Simulation summary

Task: estimate the PBEsol result for Ti3W3Ru7 (space group R3m) (+2.4% (0001) biaxial strain).
Answer: atomic volume 15.2 Å³ per atom

Q: What does r2SCAN give for SmMn2Si2 (space group I4/mmm) (-1% (001) biaxial strain)?
A: The magnetic moment per atom is 1.99 μ_B/atom.

Task: estimate the PET-MAD-S 1.6 (machine-learned potential) result for tungsten diphosphide (space group Cmc21) (+1.2% (001) biaxial strain).
Answer: strain energy E_s 4.815 meV atom⁻¹ and mean biaxial stress (tension positive) 4.267 GPa

Q: What does RPBE give for CaPb3 (space group Pm-3m)?
A: The atomic volume is 31.8 Å³ per atom.
Experiment gives it a volume of 29.25 Å³/atom (diffraction).

Q: What does MACE-MPA-0 (machine-learned potential) give for Pb2TiRuO6 (space group Pmm2) (+0.8% (001) biaxial strain)?
A: The atomic volume is 12.9 Å³ per atom.

Q: What does PBE give for ZnWO3 (space group C2/m)?
A: The K_0 is 156 GPa.

Task: estimate the MACE-MPA-0 (machine-learned potential) result for TiSiC2 (space group P3m1).
Answer: formation energy from the elements -0.12 eV/atom

Task: estimate the MACE-MPA-0+D3(BJ) (machine-learned potential) result for SrCaZr2O6 (space group Cmmm).
Answer: atomic volume 13.8 Å³ per atom